Within PBE, CdZn4S5 [I-4m2] (+3% biaxial strain in the (110) plane) is found to have a unit-cell parameter a of 3.893 Å, a length of lattice vector c of 28.72 Å, a crystal density of 4.084 g/cc, a ⟨d$_{NN}$⟩ of 2.402 Å, a minimum distance from Cd to its nearest neighbors of 2.565 Å and a first-shell Cd bond distance (max.) of 2.565 Å.

Sr$_2$TiSnO$_6$ [I4/m] (at 8 GPa) was studied in HSE06, where its theoretical E$_g$^dir equals 4.858 eV.

Within PBE, SiGe [I$\bar{4}$m2] is found to have a CBM effective mass of 0.28 mₑ.

HfZrGe$_2$O$_8$ [Pmmm] was studied in PBEsol, where its theoretical VBM–CBM gap equals 0.9 eV.

Within WC, VGa3 [Pm-3n] (at 20 GPa) (remark: not the ground state) is found to have a theoretical VBM–CBM gap of 0.0 eV.

Within PBE, TiAl2 [Cmmm] (+0.75% uniaxial strain along [001]) is found to have a first-shell Ti bond distance (max.) of 3.005 Å and an avg. transverse strain ε$_T$ of -0.190 %.

Within r2SCAN, HfWO$_5$ [Pmm2] (-1% isotropic strain within the (001) plane) (remark: doubtful) is found to have an orientationally averaged effective hole mass (harmonic average) of 1.160 mₑ.

Hf3CN2 [C2/m] was studied in r2SCAN, where its theoretical VBM–CBM gap equals 0.0 eV.

Within r2SCAN, anatase TiO$_2$ (uniaxial strain ∥ [001]: -0.75%) is found to have a theoretical VBM–CBM gap of 2.5 eV. When unstrained TiO2 (anatase, I41/amd) is measured, the band gap is 3.21 eV.

Within PBE, MgSc$_6$HfO$_{12}$ [C2] (-0.5% isotropic strain within the (001) plane) is found to have a V/N of 14 A^3/atom.

Within HSE06, Cu2CoSiS4 [I-42m] (at 2.5 GPa) is found to have a largest on-site spin moment of 2.416 μ_B.

In$_2$Ga$_2$AlP$_5$ [R3m] (-3.6% isotropic strain within the (0001) plane) was studied in GFN1-xTB (tight binding), where its energy relative to the unstrained structure equals 27.52 meV per atom and its average in-plane stress (tensile positive) equals -5.449 GPa.

Within GFN1-xTB (tight binding), fcc Ti is found to have a longitudinal wave velocity of the polycrystalline aggregate of 7.366 km/s, a S-wave velocity of the polycrystalline material of 3.769 km/s and an elastic-constant Debye temperature T$_D$ of 476.7 K. In the lab, Ti (P63/mmc) shows a longitudinal speed of sound of 6130 m/s (293 K) and a transverse speed of sound of 3.12 km/s (commercially pure). In the lab, Ti (α, A3, P63/mmc) shows a Debye temperature of 415 K.

Within PBE, MgZn2O3 [P-3m1] (at 6 GPa) is found to have a static k value of 18.

Within GW (G0W0 from LDA), GeSnO$_4$ [Cmmm] is found to have a theoretical VBM–CBM gap of 2.9 eV.

Zr$_3$MoN$_4$ [Cmmm] (uniaxial strain ∥ [010]: +1.5%) was studied in PBEsol, where its unit-cell parameter a equals 6.284 Å, its lattice constant b equals 9.108 Å, its length of lattice vector c equals 3.185 Å, its crystal density equals 7.756 g/cc, its ⟨d$_{NN}$⟩ equals 2.237 Å and its minimum distance from N to its nearest neighbors equals 2.237 Å.

Zn$_2$As$_2$O$_7$ [C2/m] (uniaxial strain ∥ [010]: +2%) was studied in PBE, where its V/N equals 13 A^3/atom. Experimentally, unstrained Zn2As2O7 (C2/c) has a volume of 12.13 Å³/atom (240 K, diffraction).

Within PBE, TiHfCN [R3m] (uniaxial strain ∥ [0001]: +3%) is found to have a V/N of 11 A^3/atom.

Within MACE-MPA-0 (machine-learned potential), CaSrO$_4$ [I422] is found to have a V/N of 13 A^3/atom.

ScInN$_2$ [P3m1] (-3% isotropic strain within the (0001) plane) was studied in revPBE+D3(BJ)-ATM, where its energy relative to the unstrained structure equals 18.75 meV per atom and its average in-plane stress (tensile positive) equals -7.005 GPa.

Within PBEsol, half-Heusler NbFeSb is found to have a V/N of 17 A^3/atom.

Sr$_2$MnP$_2$O$_9$ [P2$_1$/m] was studied in PBE+U, where its ΔE$_f$ equals -2.9 eV atom⁻¹.

SnHf$_2$MoS$_8$ [P3m1] (at 8 GPa) was studied in LDA, where its V/N equals 18 A^3/atom.

Ta2WCo9 [P-3m1] was studied in SevenNet-l3i5 (machine-learned potential) (remark: without LO-TO splitting), where its maximum zone-center phonon frequency (no LO-TO splitting) equals 274 cm⁻¹.